Computed values

r2SCAN gives a (11-20) slab of calcium yttrium gallium arsenide (CaYGa₂As₃) (space group P3m1, trigonal) (remark: on (11−20), with the saddle 0.45 eV below the gas) a dissociative adsorption barrier of gas-phase NH₃ (r2SCAN) of 0.00 eV. r2SCAN+rVV10 predicts that a (0001) slab of silver platinum oxide (AgPt₂O₄) (space group R-3m, rhombohedral) has an electron work function of 5.8 eV. r2SCAN gives CoSn intermetallic (space group Pnma, orthorhombic) a calculated minimum direct band gap of 0.42 eV. r2SCAN predicts that a (100) slab of TmIrGa intermetallic (space group Pnma, orthorhombic) has an E_ad (intact CH₄, r2SCAN) of -0.21 eV. r2SCAN+rVV10 predicts that yttrium molybdenum boride (YMoB₄) (space group Pbam, orthorhombic) has a calculated band gap E_g of 0.3 eV. In the lab, YMoB4 (Pbam) shows a band gap of 0.28 eV (resistivity vs temperature). r2SCAN gives SC16 gallium monoarsenide a shear modulus of 52 GPa and a Young's modulus E of 124 GPa. Experimentally, GaAs (F-43m) has a Young's modulus of 116 GPa. Experimentally, GaAs (phase not stated) has a shear modulus of 46.6 GPa (isotropic average). r2SCAN+rVV10 predicts that ordered Mg₀.₅Zn₀.₅GaAlTeSe₃ (space group P1, triclinic) has a calculated band gap E_g of 2.2 eV. r2SCAN gives the (010) surface of Rb2PbS3 (space group C2/m) an E_surf of 0.1 J/m2. rev-vdW-DF2 predicts that Si15As16P2S15 (space group P1) has a mean atomic volume of 23 Å^3/atom. r2SCAN predicts that a (11-3) slab of copper manganese sulfide (CuMnS₂) (space group C2/m, monoclinic) has an electron work function of 5.5 eV. r2SCAN gives the (001) surface of Pr3Sm2Ge3 (space group P4/m) an E_surf of 0.9 J/m2. r2SCANh predicts that magnesium beryllium sulfide (MgBeS₂) (space group I-42d, tetragonal) has a calculated band gap E_g of 4.2 eV. r2SCAN+D4 predicts that niobium sulfide (Nb₃S₂) (space group I4/mmm, tetragonal) has a shear modulus of 59 GPa and a Young's modulus E of 140 GPa. r2SCAN gives a (30-1) slab of chromium zirconium vanadium nitride (CrZr₂VN₄) (space group Cm, monoclinic) an E_surf of 1.5 J/m2. r2SCAN predicts that Ba₆ZnAl₉ intermetallic (space group P3m1, trigonal) has a net magnetization of 0.0 μB/atom. r2SCAN predicts that Ti6Ta3Au4C6 (space group R-3m) has a density ρ of 11.16 g/cm^3, an E_hull (compound itself excluded from the hull) of 7 meV atom⁻¹, an E_coh per atom of 6.64 eV per atom and a Fermi-level density of states of 0.43 per eV per atom. r2SCAN gives titanium ruthenium germanide (Ti₉Ru₁₅Ge₈) (space group Amm2, orthorhombic) a shear modulus of 119 GPa and a Young's modulus E of 306 GPa. r2SCAN predicts that a neutral Va_Zn center in zinc beryllium sulfide (Zn₂₃Be₂S₂₄) (space group Cm, monoclinic) (μ_Zn at the Zn-rich limit) has an E_form of 0.5 eV. r2SCAN+U+rVV10 gives nickel molybdenum oxide (NiMo₂O₇) (space group P-1, triclinic) a formation energy per atom of -1.8 eV per atom. r2SCAN predicts that TlIn(BO₃)₂ (space group R-3, rhombohedral) has a density ρ of 6.59 g/cm^3, an E_hull (compound itself excluded from the hull) of -1 meV atom⁻¹ and an E_coh per atom of 5.39 eV per atom. HSE06 gives Sr₅Ru₈O₂₄(O₂)₂ (space group P-1, triclinic) a calculated band gap E_g of 1.9 eV. DD-r2SCANH with spin-orbit coupling predicts that yttrium tungsten oxide (YWO₄) (space group P-1, triclinic) has an offset of the lowest direct gap above the band gap computed with DD-r²SCANH of 0.10 eV. r2SCAN predicts that Pt12Ge5 (space group I4/m) has a formation energy per atom of -0.3 eV per atom. r2SCAN gives Hf5O9S (space group P21/c) a net magnetization of 0.0 μB/atom. r2SCAN predicts that a (0001) slab of nickel chromium oxide (Ni₅Cr₂O₈) (space group P-3, trigonal) has a VBM depth below vacuum of 4.5 eV. r2SCAN+rVV10 gives RbY₂AsTe₂ (space group P6₃/mmc, hexagonal) a formation energy per atom of -1.7 eV per atom. r2SCAN gives Ba2BiAlO6 (space group P63mc) a mean atomic volume of 14 Å^3/atom. r2SCAN+rVV10 gives KMg₂HTe₂ (space group P4/mmm, tetragonal) an incompressibility of 29 GPa. r2SCAN+rVV10 predicts that zinc beryllium telluride (ZnBeTe₂) (space group R3m, rhombohedral) has a formation energy per atom of -0.5 eV per atom. r2SCAN gives a (021) slab of palladium germanide (Pd₅Ge₃) (space group C2/c, monoclinic) an E_surf of 1.0 J/m2. HSE06 gives spinel zinc aluminum selenide a calculated minimum direct band gap of 2.58 eV and a calculated E_g (with SOC) of 2.39 eV. As measured, ZnAl2Se4 (I-4) has a band gap of 3.52 eV (13 K, optical energy gap). r2SCAN gives a (001) slab of KBa₇Ni₉Ru₃Zn₄GeAs₁₅ (space group Pmm2, orthorhombic) an E_ads(H) from r2SCAN of 0.21 eV.